First-principles data

GaAlInAs2Sb (space group #1) by DFT (PBEsol) (remark: doubtful: it relaxed to a cell whose proportions differ from the given one's by over 8%) -> average volume per atom 26.4 A^3/atom
ZnPt2Ni2Sc (space group #44) by DFT (PBEsol) -> average volume per atom 14.4 A^3/atom
Al4NiPt2Cu (space group #47) by MS-B86bl -> average volume per atom 13.4 A^3/atom
SnAg6Sb (space group #123) by mBEEF -> average volume per atom 18.9 A^3/atom
La2AuCu (space group Pmn21) by r2SCAN+rVV10 -> average volume per atom 25.9 A^3/atom
Al6NiCu2Co3 (space group #6) by DFT (r2SCAN) -> average volume per atom 11.8 A^3/atom
CuCo3AlTa (space group #160) by DFT (r2SCAN) -> average volume per atom 12.6 A^3/atom
AlVO4 (space group Cmcm) by GAM -> average volume per atom 11.2 A^3/atom
GdNbO4 (gadolinium niobate) (space group #141) by DFT (PBEsol) -> average volume per atom 14.8 A^3/atom
Cu3Ti3S8 (space group #166) by DFT (r2SCAN) -> average volume per atom 17.7 A^3/atom
BiSnIn (space group #156) by MACE-MPA-0 (machine-learned potential) -> average volume per atom 31.5 A^3/atom
ScSbS3 (space group #11) by PET-OMat-S+D3(BJ) (machine-learned potential) -> average volume per atom 22.5 A^3/atom
SnCd4Ge3As8 (space group #5) by PET-MAD-S 1.6 (machine-learned potential) -> average volume per atom 26.0 A^3/atom
SnLi2S3 (space group #36) by MACE-MPA-0+D3(BJ) (machine-learned potential) -> average volume per atom 21.3 A^3/atom; vs experiment: SnLi2S3 (C2/c): volume 18.06 Å³/atom (296 K, diffraction)
BaTl2Mo2O8 (space group R-3m) by DFT (PBEsol) -> average volume per atom 17.6 A^3/atom
Mg8RhAu3 (space group C2/m) by DFT (r2SCAN) -> average volume per atom 18.1 A^3/atom
Ga2In2S3Se (space group #8) by r2SCAN+D3(BJ) -> average volume per atom 24.7 A^3/atom
PtSiS3 (space group #12) by rev-vdW-DF2 -> average volume per atom 20.8 A^3/atom
ZnCd3S3Te (space group #1) by hybrid DFT (HSE06) -> average volume per atom 26.3 A^3/atom
CoZr2Sc (space group #62) by DFT (r2SCAN) -> average volume per atom 20.2 A^3/atom
Zn6CuHf2 (space group #164) by DFT (r2SCAN) -> average volume per atom 15.4 A^3/atom
Pd5Te2 (space group C2/m) by PET-OMat-S (machine-learned potential) -> average volume per atom 17.9 A^3/atom
BiSc2Se (space group #12) by hybrid DFT (HSE06) -> average volume per atom 23.3 A^3/atom
ZrS (zirconium monosulfide) (space group #109) by SevenNet-0+D3(BJ) (machine-learned potential) -> average volume per atom 17.6 A^3/atom; vs experiment: ZrS (P4/nmm): volume 19.88 Å³/atom (diffraction)
Cu4CaCdSi2Te8 (space group Amm2) by DFT (PBEsol) -> average volume per atom 28.1 A^3/atom
AlSiO3 (space group #162) by DFT (r2SCAN) -> average volume per atom 10.7 A^3/atom
In2SeS (space group #1) by SevenNet-0+D3(BJ) (machine-learned potential) (remark: doubtful: it relaxed to a cell whose proportions differ from the given one's by over 8%) -> average volume per atom 24.7 A^3/atom
CoNi3Cu2 (space group Pmn21) by DFT (r2SCAN) -> average volume per atom 10.9 A^3/atom
Zn2Y3Si4 (space group #12) by PET-OMat-S (machine-learned potential) -> average volume per atom 19.2 A^3/atom
RuTlF6 (space group R-3m) by hybrid DFT (HSE06) -> average volume per atom 17.6 A^3/atom
LaBa2O3 (space group #71) by SevenNet-0 (machine-learned potential) -> average volume per atom 20.5 A^3/atom
Co2AsTe2 (space group #194) by rVV10 -> average volume per atom 20.0 A^3/atom